Calculated properties

r2SCAN gives Ba4ZnIn (space group P4/mmm) a basal-plane resistivity due to electron-phonon scattering at 300 K of 39.83 μΩ cm, a phonon-limited electrical resistivity ρ_c at 300 K of 93.27 μΩ cm, an e-ph coupling constant of 0.325 and an electron MFP at 300 K of 6.130 nm.
MACE-MPA-0 (machine-learned potential) gives iridium diboride (space group Pmmn) (remark: doubtful: it relaxed to a cell whose proportions differ from the given one's by over 8%) a polycrystalline shear modulus in the Voigt-Reuss-Hill approximation of 122.6 GPa, a Hill-averaged Young's modulus of 321.6 GPa, a ν_VRH of 0.312, a polycrystalline longitudinal elastic wave velocity v_l of 5.967 km s⁻¹, a transverse sound velocity v_t of the polycrystalline aggregate of 3.121 km s⁻¹ and a Debye temperature from elastic constants of 492.4 K.
MS-B86bl gives CsRb2Ir3S6 (space group Cm) (-2% biaxial strain in the (001) plane) a calculated minimum vertical band gap of 1.611 eV.
DD-RSH-CAM predicts that POBr (space group P4/nmm) has a calculated energy gap of 1.60 eV.
rSCAN gives PtNi4Al5 (space group P4/mmm) a formation enthalpy of -0.74 eV atom⁻¹.
r2SCAN gives GaAl3N3P (space group Amm2) a unit-cell parameter a of 3.293 Å, a cell parameter along the b axis of 6.698 Å, a c lattice constant of 9.238 Å, a D_calc of 3.646 g/cm³, a mean nearest-neighbour (NN) spacing of 1.983 Å and a minimum distance from N to its nearest neighbors of 1.937 Å.
PBEsol gives 8H-ZnS (space group P63mc) (-1.2% biaxial strain in the (10-10) plane) a mean atomic volume of 18.9 A^3/atom. Experimentally, unstrained ZnS (8-layer polytype, P63mc) has a volume of 19.71 Å³/atom (diffraction).
r2SCAN gives VPt (space group P4/mmm) (remark: without LO-TO splitting) a highest phonon wavenumber at q = 0 (without LO–TO splitting) of 231 1/cm.
PBEsol predicts that W8AlB3 (space group P422) (remark: doubtful: the cell and its end members may not have kept one structure) has a mixing energy relative to W2B and W2Al in the I4/mcm structure of 44.26 meV per atom.
HSE06 predicts that CaTaO3 (space group P4/mbm) has a mean atomic volume of 12.3 A^3/atom.
PBEsol gives Ba4BiAsO8 (space group Cmmm) (-1.5% strain applied along the [100] axis) a mean atomic volume of 16.3 A^3/atom.
r2SCAN+SOC predicts that Zr4Pd4Li3Ag (space group Imm2) (remark: doubtful: it includes the strain energy of another functional's geometry) has a mixing energy relative to ZrPdAg and ZrPdLi in the I4mm structure of -11.82 meV per atom.
LDA predicts that RhPt4Al5 (space group P4/mmm) (constrained to the RhNi4Al5 lattice) has a D(E) averaged from about 0.2 eV below to about 0.2 eV above E_F of 0.373 states/eV per atom.
rVV10 gives Sn2Sc2Se5 (space group P-3m1) a formation enthalpy of -1.07 eV atom⁻¹.
LDA (VWN) predicts that BaAg2Si2 (space group I4/mmm) (under biaxial strain of -1% in the (110) plane) has a D(E) averaged from about 0.2 eV below to about 0.2 eV above E_F of 0.375 states/eV per atom.
mBJ predicts that Sc2CS (space group R3m) has a conduction-band effective mass of 0.43 m_e.
HISS+SOC predicts that Ba2BO3Br (space group P-3m1) has a calculated energy gap of 5.64 eV.
r2SCAN gives Cs2NaAlBr5F (space group I4mm) a mean clamped-ion dielectric constant of 2.944, a static refractive index n(0) averaged over directions of 1.716 and a Δn (n_e − n_o) of -0.039.
r2SCAN predicts that CdSn3TeSSe2 (space group Amm2) has a D_calc of 5.821 g/cm³, a mean nearest-neighbour (NN) spacing of 2.754 Å, a unit-cell parameter a of 5.894 Å, a cell parameter along the b axis of 8.472 Å, a c lattice constant of 8.982 Å and an average distance from the Sn site to its 4 nearest neighbors of 2.902 Å.
LDA gives L12 VIr3 (under 9 GPa) a mean atomic volume of 13.1 A^3/atom. In experiments on VIr3 (Pm-3m) at ambient pressure, the volume is 13.85 Å³/atom (diffraction).
PBEsol gives rock salt zirconium monophosphide a mean atomic volume of 17.9 A^3/atom. Experimentally, it has a volume of 18.30 Å³/atom (diffraction).
PBEsol gives YCo2Zn (space group R3m) a mean atomic volume of 16.3 A^3/atom.
optB86b-vdW predicts that NiIr7 (space group Fm-3m) has a net magnetic moment μ of 0.26 μB/atom.
DD-r2SCANH predicts that Mg2Cd2SeS3 (space group P1) has a calculated energy gap of 3.40 eV.
r2SCAN+rVV10 predicts that Rh3P3I4Cl2 (space group Cm) (remark: doubtful: it includes the strain energy of another functional's geometry) has a mixing energy relative to RhPCl2 and RhPI2 in the P3m1 structure of -2.633 meV per atom.
PBEsol+SOC predicts that NaIBr6 (space group R-3) has a mean atomic volume of 32.0 A^3/atom.
PET-OMat-S (machine-learned potential) predicts that BaPdCuAl (space group R3m) has a mean atomic volume of 24.5 A^3/atom.
r2SCAN gives MnCrB2 (space group Amm2) (constrained to the WCrB2 lattice) a mean nearest-neighbour (NN) spacing of 2.027 Å and an average distance from the Mn site to its 7 nearest neighbors of 2.280 Å.
PET-OMat-S (machine-learned potential) gives Tl3RbS2 (space group P-4m2) (under 0.5 GPa) a lowest q = 0 optical phonon frequency ν_opt (minus sign if imaginary) of -73.68 1/cm.
PET-MAD-S 1.6 (machine-learned potential) predicts that CdSiN2 (space group I-42d) (remark: without LO-TO splitting) has a highest phonon wavenumber at q = 0 (without LO–TO splitting) of 914 1/cm.
LDA gives Ti3In (space group Pm-3n) a D(E) averaged from about 0.2 eV below to about 0.2 eV above E_F of 1.260 states/eV per atom.
HSE06 gives Ta2VCo2Cu (space group C2/m) a Debye temperature from elastic constants of 402.8 K.